With r2SCAN-L, we obtain for VPt2S2Se4 (P3m1, #156) (spins ferromagnetic) (remark: doubtful: it includes the strain energy of another functional's geometry) a formation energy of -0.5 eV/atom.

With rev-vdW-DF2, we obtain for PbBiTe3 (P2_1/m, #11) a calculated E_gap of 0.0 eV.

With DD-RSH-CAM+SOC, we obtain for Ag2B2S2TeSe (C2, #5) a calculated E_gap of 2.1 eV.

With r²SCAN, we obtain for SnPt3Te8 (P2/m, #10) (-4.5% biaxial strain in the (010) plane) a DOS within ~0.4 eV of E_F of 0.330 states/eV per atom, a strain-induced change in total energy of 32.89 meV/atom and an average of the two in-plane principal stresses (tension taken as positive) of -4.590 GPa.

With r2SCAN+D3(BJ), we obtain for HfTiSe4 (C2/c) a ρ of 6.375 g cm⁻³, a mean nearest-neighbour distance of 2.562 Å, a unit-cell parameter a of 12.65 Å, a lattice parameter b of 7.299 Å, a lattice parameter c of 13.77 Å and a conventional unit cell angle β of 117.3 degrees.

Calculations on Zr2Ti2Ag (Cmmm, #65) with SOGGA yield a mean atomic volume of 19 Å^3/atom.

Calculations on Hf3Si (Cmcm, #63) with LAK yield a calculated E_gap of 0.0 eV.

Calculations on Rb2TeO2F4 (I4/m, #87) with HSE06 yield a formation energy of -2.1 eV/atom.

Measurements on TiAg (P4/mmm) find a volume of 17.17 Å³/atom (diffraction). Calculations on TiAg (P4/mmm, #123) with PET-OMat-S (machine-learned potential) yield a mean atomic volume of 17 Å^3/atom.

With MS-B86bl, we obtain for Ag2InSbSe4 (I-4m2) a DOS within ~0.2 eV of E_F of 0.254 states/eV per atom.

Calculations on SbCr2AlO6 (R3, #146) with PBEsol+DMFT yield a maximum PM-phase persistent d-shell moment of 2.919 Bohr magnetons and a maximum equal-time d-shell moment of 3.051 Bohr magnetons.

With evGW@r2SCAN, we obtain for C13H11Br2N2Sb (Cm, #8) a calculated E_gap of 4.8 eV.

With HSE06, we obtain for WMoO5 (Amm2) (at 2 GPa) a calculated E_gap of 0.0 eV.

With r²SCAN, we obtain for A15 V3Ge (Pm-3n) (+1.5% uniaxial strain along [110]) a ρ of 7.021 g cm⁻³, a mean nearest-neighbour distance of 2.429 Å, a d_min(Ge–first shell) of 2.644 Å, a longest Ge–neighbour distance in the first coordination sphere of 2.656 Å and an average transverse strain of -0.563 %.

With PBEsol, we obtain for NiRuF6 (P312, #149) a net magnetization of 0.5 Bohr magnetons per atom.

With PBEsol, we obtain for Pb2AlNbO6 (Fm-3m) a c44 of 108.1 GPa, a ν (Hill average) of 0.280, a longitudinal acoustic velocity (polycrystalline average) of 5.983 km s⁻¹, an isotropic aggregate V_S of 3.307 km s⁻¹ and a Debye temperature from elastic constants of 479.7 K.

As measured, UPt2Si2 (tetragonal CaBe2Ge2-type, P4/nmm) has an ordered moment of 1.93 μB (single crystal, for U, 2.3 K, unpolarized neutron diffraction). With PBEsol+SOC, we obtain for UPt2Si2 (I4/mmm, #139) a maximum site-projected spin moment of 1.692 Bohr magnetons and a largest absolute orbital contribution to an atom's magnetic moment of 2.162 Bohr magnetons.

Calculations on Mo3Rh (Pm-3n, #223) with PBEsol yield a ρ of 10.84 g cm⁻³, a mean nearest-neighbour distance of 2.537 Å, a unit-cell parameter a of 4.929 Å and a Mo-site bond length averaged over the 14 nearest neighbours of 2.864 Å.

With LAK, we obtain for YPtP (P-6m2, #187) a mean atomic volume of 19 Å^3/atom.

With N12, we obtain for TlCu2InCl6 (R-3, #148) (-2.25% uniaxial strain along [11-20]) a calculated E_g (direct) of 1.454 eV.

With r2SCANh, we obtain for Li2HPS4 (P1, #1) (-3% uniaxial strain along [100]) a calculated E_gap of 3.6 eV.

Calculations on ordered ZrSe0.5S0.5 (Aem2, #39) with r²SCAN (remark: doubtful: it includes the strain energy of another functional's geometry) yield a formation energy of -1.5 eV/atom.

With PBEsol, we obtain for Sc3Au2Ga4 (C2/m, #12) a formation energy of -0.7 eV/atom.

Calculations on Mg2HgZnTe4 (R3m, #160) with HSE06 yield a calculated E_g (direct) of 1.515 eV.

With r2SCAN+D3(BJ), we obtain for Bi8TeSe3O2 (Pm, #6) a DOS within ~0.4 eV of E_F of 0.209 states/eV per atom.

With LDA, we obtain for C4H12Br2CuN20 (P4nc) (remark: doubtful) an average electron effective mass of 8.97 mₑ.

With HSE06, we obtain for AlNbO4 (P21212) a calculated E_gap of 3.8 eV.

Calculations on WPd3Cu2 (P4/mmm, #123) (+2% biaxial strain in the (001) plane, other dimensions held) with PET-OMAD-S (machine-learned potential) yield a strain-induced change in total energy of 13.44 meV/atom and an average of the two in-plane principal stresses (tension taken as positive) of 7.539 GPa.

With r²SCAN, we obtain for SrMg4O5 (C2/m, #12) (+4.5% biaxial strain in the (001) plane) an average electron effective mass of 0.34 mₑ.

With MACE-MPA-0 (machine-learned potential), we obtain for MnZn (P4/mmm, #123) a G_Hill of 56.58 GPa, a Young's modulus (Voigt–Reuss–Hill average) of 143.6 GPa, a c11 of 177.3 GPa, a c12 of 42.78 GPa, a c13 of 91.58 GPa and a c33 of 126.2 GPa.

With HSE06@PBE, we obtain for W2Mo2SSe7 (P3m1, #156) (+1.5% biaxial strain in the (0001) plane, other dimensions held) a calculated E_gap of 0.8 eV.

With N12, we obtain for Li3NpS4 (Fmmm, #69) (remark: doubtful: it includes the strain energy of another functional's geometry) a formation energy of -1.2 eV/atom.